Simulation summary

Within modified Tersoff (force field), hexagonal diamond silicon (under biaxial strain of -0.75% in the (0001) plane) is found to have a volume of 19.8 Å³/atom. In experiments on unstrained Si (Fd-3m), the volume is 20.02 Å³/atom (298 K, diffraction).